DFT-r2SCAN predicts that monoclinic Hf2MnS4 [No. 12] has an a-axis lattice constant of 13.59 Å, a lattice parameter b of 3.568 Å, a lattice constant c of 6.178 Å, a theoretical density of 6.706 g/cc, an average nearest-neighbor distance of 2.534 Å and a ∠(a, c) of the conventional cell of 116.7 deg.

DFT-PBEsol predicts that L12 ZrIr3 [Pm-3m] has an a-axis lattice constant of 3.935 Å, a theoretical density of 18.20 g/cc and an average nearest-neighbor distance of 2.782 Å. When it is measured, a = 3.94 Å (diffraction).

HSE06+D3 gives trigonal Zr2TiSn2Se10 [No. 156] (-2.4% [1-100] uniaxial strain) an a-axis lattice constant of 3.688 Å, a lattice constant c of 31.61 Å, a theoretical density of 5.526 g/cc, an average nearest-neighbor distance of 2.638 Å, a shortest Ti–X distance (X in the first shell) of 2.564 Å and a distance from Ti to its farthest first-shell neighbor of 2.592 Å.

DFT-r2SCAN predicts that rhombohedral ZrMoCN [No. 160] (6 GPa) has an a-axis lattice constant of 3.162 Å, a lattice constant c of 15.40 Å, a theoretical density of 7.967 g/cc, an average nearest-neighbor distance of 2.200 Å, a shortest Zr–X distance (X in the first shell) of 2.257 Å and a distance from Zr to its farthest first-shell neighbor of 2.258 Å.

DFT-r2SCAN gives In2ZnN [Cmcm] an a-axis lattice constant of 3.352 Å, a lattice parameter b of 16.58 Å, a lattice constant c of 4.868 Å, a theoretical density of 7.586 g/cc and an average nearest-neighbor distance of 2.423 Å.

DFT-r2SCAN predicts that rhombohedral In2Ga5P7 [No. 160] has an a-axis lattice constant of 3.942 Å, a lattice constant c of 67.92 Å, a theoretical density of 4.332 g/cc and an average nearest-neighbor distance of 2.389 Å.

DFT-PBEsol gives Mn3FeIr12 [Im-3m] an a-axis lattice constant of 7.547 Å, a theoretical density of 19.53 g/cc and an average nearest-neighbor distance of 2.664 Å.

DFT-PBEsol gives TaMoFe4 [P-3m1] (+1.2% biaxial strain in the (0001) plane) (remark: doubtful) an a-axis lattice constant of 4.712 Å, a lattice constant c of 7.627 Å, a theoretical density of 11.33 g/cc, an average nearest-neighbor distance of 2.448 Å, a shortest Mo–X distance (X in the first shell) of 2.697 Å and a distance from Mo to its farthest first-shell neighbor of 2.868 Å.

r²SCAN+rVV10 predicts that NiTa2Se6 [C2/m] has an a-axis lattice constant of 12.65 Å, a lattice parameter b of 3.391 Å, a lattice constant c of 10.41 Å, a theoretical density of 7.554 g/cc, an average nearest-neighbor distance of 2.447 Å and a ∠(a, c) of the conventional cell of 118.3 deg.

HSE06+D3 predicts that orthorhombic LiSbS2 [No. 62] (remark: doubtful: two programs disagree under rev-vdW-DF2) has an a-axis lattice constant of 5.912 Å.

DFT-r2SCAN predicts that tetragonal CuMo8 [No. 139] (+1.5% [110] uniaxial strain) has an a-axis lattice constant of 9.388 Å, a lattice constant c of 3.138 Å, a theoretical density of 9.984 g/cc, an average nearest-neighbor distance of 2.676 Å, a shortest Cu–X distance (X in the first shell) of 2.705 Å and a distance from Cu to its farthest first-shell neighbor of 2.736 Å.

HSE06+D3 predicts that Ga2TeSe4 [C2/m] has an a-axis lattice constant of 12.80 Å, a lattice parameter b of 3.867 Å, a lattice constant c of 9.601 Å, a theoretical density of 5.061 g/cc, an average nearest-neighbor distance of 2.446 Å and a ∠(a, c) of the conventional cell of 126.4 deg.

DFT-HSE06 predicts that In3Al2Sb3As2 [Cm] (at 1.5 GPa) has an a-axis lattice constant of 14.43 Å, a lattice parameter b of 4.347 Å, a lattice constant c of 10.60 Å, a theoretical density of 5.239 g/cc, an average nearest-neighbor distance of 2.565 Å and a shortest As–X distance (X in the first shell) of 2.444 Å.

DFT-PBEsol predicts that tetragonal RhAl2Cu2 [No. 83] (-0.5% (001) biaxial strain) has an a-axis lattice constant of 6.187 Å, a lattice constant c of 3.375 Å, a theoretical density of 7.301 g/cc, an average nearest-neighbor distance of 2.548 Å and a shortest Cu–X distance (X in the first shell) of 2.530 Å.

DFT-HSE06 gives huntite-type YAl3B4O12 an a-axis lattice constant of 9.275 Å, a lattice constant c of 7.228 Å, a theoretical density of 3.747 g/cc, an average nearest-neighbor distance of 1.492 Å, a shortest B–X distance (X in the first shell) of 1.365 Å and a distance from B to its farthest first-shell neighbor of 1.380 Å. As measured, it has a = 9.295, c = 7.243 Å (huntite type, single crystal, X-ray diffraction) and a density of 3.72 g/cm³ (huntite type, single crystal).

DFT-PBEsol gives monoclinic ZrMoWO8 [No. 8] (-0.75% [010] uniaxial strain) an a-axis lattice constant of 9.741 Å, a lattice parameter b of 5.974 Å, a lattice constant c of 6.397 Å, a theoretical density of 4.516 g/cc, an average nearest-neighbor distance of 1.809 Å and a shortest O–X distance (X in the first shell) of 1.759 Å.